Simulation summary

According to DFT (LDA), Ca5 P8 (C2/m) ((001)-plane biaxial strain: +2%, cell clamped out of plane) has an orientationally averaged effective hole mass (harmonic average) of 0.663 m0.
At the hybrid DFT (HSE06) level, Br5 Cl1 Cs1 In1 Pb1 (P1) (at p = 3 GPa) shows an average electron effective mass of 0.61 m0.
At the DFT (PBEsol) level, As1 Lu2 O2 (I4/mmm) shows an electronic DOS in a window of about ±0.2 eV centered on the Fermi energy of 0.144 states/eV per atom, an arithmetic mean of the Voigt and Reuss shear moduli of 31.95 GPa, a Hill-averaged Young's modulus of 85.31 GPa, an elastic stiffness coefficient c11 of 161.1 GPa, an elastic stiffness coefficient c12 of 86.27 GPa and an elastic stiffness coefficient c13 of 34.64 GPa.
At the PET-OMat-S (machine-learned potential) level, Pt4CuZn3 (I4/mmm) shows an arithmetic mean of the Voigt and Reuss shear moduli of 61.27 GPa, a Hill-averaged Young's modulus of 164.7 GPa, an elastic stiffness coefficient c11 of 251.5 GPa, an elastic stiffness coefficient c12 of 133.8 GPa, an elastic stiffness coefficient c13 of 155.4 GPa and an elastic stiffness coefficient c33 of 200.1 GPa.
According to DFT (PBEsol), Hg8 Ni1 (I4/mmm) (with the lattice vectors of NiAu8) has a mean nearest-neighbour (NN) spacing of 2.779 Å and a mean distance between the mercury site and the 12 closest atoms of 2.853 Å.
Experiment gives unstrained BiFeO3 (R3c) a volume of 12.36 Å³/atom (296 K, diffraction). According to rev-vdW-DF2, tetragonal BiFeO3 (uniaxial [110] strain of +2.4%) has a volume of 13 A^3/atom.
At the DFT (r2SCAN) level, Be7 Cd1 S5 Se3 (P3m1) shows an average electron effective mass of 0.54 m0.
At the DFT (PBEsol) level, Cd1 Pb4 Se1 Te4 (Imm2) (remark: without LO-TO splitting) shows a highest-frequency Γ mode without LO–TO splitting of 154 cm-1.
At the DFT (PBEsol) level, Cu2 Mg1 O2 Se2 Sr2 (I4/mmm) shows an elastic stiffness coefficient c33 of 103.9 GPa, an elastic stiffness coefficient c44 of 33.99 GPa, a νH of 0.266, a longitudinal wave speed cL in a polycrystal of 4.908 km/s, a S-wave velocity of the polycrystalline material of 2.772 km/s and a θD^el of 361.6 K.
According to r²SCAN+rVV10, Co1 Ru2 Y2 (Immm) has a heat of formation of -0.2 eV per atom.
According to DFT (r2SCAN), Ta3TiCr2Pt2 (I4mm) (on the lattice of Ta3TiMo2Pt2) has an electronic DOS in a window of about ±0.2 eV centered on the Fermi energy of 0.764 states/eV per atom.
According to rigid-ion Morse (force field), ordered Mg2Sn0.5Si0.5O4 (P3m1) (uniaxial [1-100] strain of -2%) (remark: doubtful: this method may have relaxed the cell to another structure than the given one) has a volume of 11 A^3/atom.
At the DFT (LDA) level, MoSn2S2Se4 (C2/m) shows an electronic DOS in a window of about ±0.2 eV centered on the Fermi energy of 0.523 states/eV per atom and a maximum site-projected spin moment of 0.620 μ_B.
According to r²SCAN+D3(BJ)-ATM, C16 F8 I2 (P21/c) (at p = 2 GPa) has an average electron effective mass of 2.37 m0.
At the hybrid DFT (HSE06) level, Au4 Cd1 Ni1 (P4/mmm) shows a calculated electronic band gap of 0.0 eV.
According to DFT (r2SCAN), RuAg3Cu4 (P2/m) has a heat of formation of 0.3 eV per atom.
According to HSE06+D3, C8H8N4O2 (P21/c) (at p = 0.5 GPa) has a maximum first-shell bond length around hydrogen of 1.093 Å and a change in cell volume of -2.976 %.
According to HISS, Al15 Hf5 La3 O37 (Cc) (remark: doubtful: the cells may differ in a second way, such as a distortion that only some of them made, so their differences needn't come from the stated change) has a calculated lowest direct bandgap of 6.589 eV.
At the DFT (PBEsol) level, As1 H4 K1 (C2) (with the lattice vectors of RbAsH4) shows a calculated electronic band gap of 1.6 eV.
At the DFT (r2SCAN) level, LaAg3AuSi2 (Amm2) (remark: doubtful: the k-mesh, or the interpolation on it, may be too coarse) shows an electronic DOS in a window of about ±0.2 eV centered on the Fermi energy of 0.307 states/eV per atom.
Experimentally, Bi (R-3m) has a shear modulus of 12 GPa (cast) and a Young's modulus of 31.7 GPa (298 K). According to PET-MAD-S 1.6 (machine-learned potential), Bi (I4/mmm) has an arithmetic mean of the Voigt and Reuss shear moduli of 10.94 GPa, a Hill-averaged Young's modulus of 30.82 GPa, an elastic stiffness coefficient c11 of 63.02 GPa, an elastic stiffness coefficient c12 of 52.00 GPa, an elastic stiffness coefficient c13 of 54.19 GPa and an elastic stiffness coefficient c33 of 60.96 GPa.
At the DFT (r2SCAN) level, ordered PbGe0.25Si1.75 (P3m1) shows a volume of 27 A^3/atom.
At the MACE-MPA-0 (machine-learned potential) level, Hg1 Te7 Zn6 (I-4m2) shows a volume of 31 A^3/atom.
At the MEAM (force field) level, Fe7 Mn1 (Im-3m) shows an arithmetic mean of the Voigt and Reuss shear moduli of 84.42 GPa, a Hill-averaged Young's modulus of 217.2 GPa, an elastic stiffness coefficient c11 of 237.3 GPa, an elastic stiffness coefficient c12 of 135.2 GPa, an elastic stiffness coefficient c44 of 118.2 GPa and a νH of 0.286.
According to MACE-MPA-0 (machine-learned potential), ordered In0.4Ga0.6P0.8As0.2 (Cm) has a B0 of 71 GPa.
At the BEEF-vdW level, Hg7 S2 Te5 (R3m) (at p = 1 GPa) shows a volume of 34 A^3/atom.
At the r²SCAN+D3(BJ) level, C7H3IN4 (P21) (at p = 1.5 GPa) shows an orientationally averaged effective hole mass (harmonic average) of 1.552 m0.
At the PET-OMAD-S (machine-learned potential) level, Li1 Ta8 (I4/mmm) shows a heat of formation of 0.2 eV per atom.
At the vdW-DF2 level, KAgO2 (Pmmm) shows a volume of 17 A^3/atom.
At the TASK level, K6 O1 Se2 (P-3m1) (under +4.5% shear between [1-100] and [0001]) shows a calculated lowest direct bandgap of 4.330 eV.
At the HSE06@PBE level, In5GaP6 (P3m1) (+2% biaxial strain in the (0001) plane, other dimensions held) shows a calculated lowest direct bandgap of 0.962 eV.
At the MACE-MPA-0 (machine-learned potential) level, Co4 Fe1 Zn1 (C2/m) shows a B0 of 161 GPa.